Within PET-OMat-S (machine-learned potential), TiNbCN [P3m1] is found to have an elastic constant C44 of 110.8 GPa, a ν_H of 0.274, an isotropic aggregate V_P of 8.064 km s⁻¹, a polycrystalline shear wave velocity of 4.497 km s⁻¹ and a θ_D from elastic constants of 669.5 K. Experimentally, TiNbCN (alloy, Fm-3m) has a Poisson's ratio of 0.22 (sound velocity).

Within MACE-MPA-0 (machine-learned potential), NbHfN [P3m1] is found to have an elastic constant C44 of 51.08 GPa, a ν_H of 0.325, an isotropic aggregate V_P of 5.383 km s⁻¹, a polycrystalline shear wave velocity of 2.739 km s⁻¹ and a θ_D from elastic constants of 375.1 K.

Within DFT (PBE), bcc thallium metal is found to have an elastic constant C44 of 9.67 GPa, a ν_H of 0.393, an isotropic aggregate V_P of 1.794 km s⁻¹, a polycrystalline shear wave velocity of 0.754 km s⁻¹ and a θ_D from elastic constants of 80.33 K. Experimentally, it has a C44 of 12 GPa (at 523 K, by inelastic neutron scattering). Experimentally, Tl (P63/mmc) has a transverse speed of sound of 480 m/s and a Debye temperature of 96 K (moderate-temperature value). Experimentally, Tl (hcp, P63/mmc) has a longitudinal speed of sound of 1630 m/s. Experimentally, Tl (hexagonal) has a Poisson's ratio of 0.45 (polycrystal, derived from measured elastic moduli).

Within PET-OMat-S (machine-learned potential), AlCuHf2 [P4/mmm] is found to have an elastic constant C44 of 69.35 GPa, a ν_H of 0.328, an isotropic aggregate V_P of 4.095 km s⁻¹, a polycrystalline shear wave velocity of 2.074 km s⁻¹ and a θ_D from elastic constants of 265.4 K.

zinc blende beryllium sulphide was studied in DFT (PBEsol), where its elastic constant C44 equals 82.58 GPa, its ν_H equals 0.222, its isotropic aggregate V_P equals 8.761 km s⁻¹, its polycrystalline shear wave velocity equals 5.238 km s⁻¹ and its θ_D from elastic constants equals 712.9 K.

osmium dioxide (OsO2) [P42/mnm] was studied in PET-OMAD-S (machine-learned potential), where its elastic constant C44 equals 90.41 GPa and its ν_H equals 0.369.

Within PET-OMAD-S (machine-learned potential), ScB2C2 [P4/mbm] is found to have an elastic constant C44 of 64.40 GPa, a ν_H of 0.242, an isotropic aggregate V_P of 10.11 km s⁻¹, a polycrystalline shear wave velocity of 5.896 km s⁻¹ and a θ_D from elastic constants of 940.5 K.

Within DFT (PBEsol), TiPbS3 [P4mm] is found to have an elastic constant C44 of 10.26 GPa, a ν_H of 0.317, an isotropic aggregate V_P of 3.140 km s⁻¹, a polycrystalline shear wave velocity of 1.625 km s⁻¹ and a θ_D from elastic constants of 190.7 K.

Within r2SCAN meta-GGA, Al5CuRuW [P4/mmm] is found to have an elastic constant C44 of 117.4 GPa, a ν_H of 0.234, an isotropic aggregate V_P of 6.613 km s⁻¹, a polycrystalline shear wave velocity of 3.897 km s⁻¹ and a θ_D from elastic constants of 532.6 K.

rutile iridium dioxide (P = 12 GPa) was studied in PET-OMAD-S (machine-learned potential), where its elastic constant C44 equals 112.9 GPa and its ν_H equals 0.382.

Al3N2P [P3m1] was studied in PET-MAD-S 1.6 (machine-learned potential), where its elastic constant C44 equals 70.70 GPa, its ν_H equals 0.278, its hardness (Vickers, empirical estimate) equals 11.42 GPa, its isotropic aggregate V_P equals 9.151 km s⁻¹, its polycrystalline shear wave velocity equals 5.072 km s⁻¹ and its θ_D from elastic constants equals 712.2 K.

RuZrNbC [P-6m2] was studied in PET-MAD-S 1.6 (machine-learned potential), where its elastic constant C44 equals 35.16 GPa, its ν_H equals 0.345, its isotropic aggregate V_P equals 6.040 km s⁻¹, its polycrystalline shear wave velocity equals 2.937 km s⁻¹ and its θ_D from elastic constants equals 401.2 K.

Within PET-OMAD-S (machine-learned potential), MgPb2S3 [P-3m1] is found to have an elastic constant C44 of 50.98 GPa, a ν_H of 0.238, an isotropic aggregate V_P of 4.136 km s⁻¹, a polycrystalline shear wave velocity of 2.425 km s⁻¹ and a θ_D from elastic constants of 282.1 K.

Within PET-OMat-S (machine-learned potential), MoTi2CN2 [P3m1] is found to have an elastic constant C44 of 132.7 GPa, a ν_H of 0.291, an isotropic aggregate V_P of 8.284 km s⁻¹, a polycrystalline shear wave velocity of 4.498 km s⁻¹ and a θ_D from elastic constants of 694.5 K.

Within PET-OMAD-S (machine-learned potential), alpha-alane is found to have an elastic constant C44 of 14.87 GPa, a ν_H of 0.237, an isotropic aggregate V_P of 6.392 km s⁻¹, a polycrystalline shear wave velocity of 3.755 km s⁻¹ and a θ_D from elastic constants of 618.5 K.

Within DFT-LDA, LiCu2Al [Fm-3m] is found to have an elastic constant C44 of 90.61 GPa and a ν_H of 0.301.